DFT results

α-stannous sulfide, +3% equibiaxial strain in (001) by QSGW => theoretical band gap Eg 1.8 eV [measured: unstrained SnS (alpha-SnS, orthorhombic Pnma): band gap = 1.05 eV]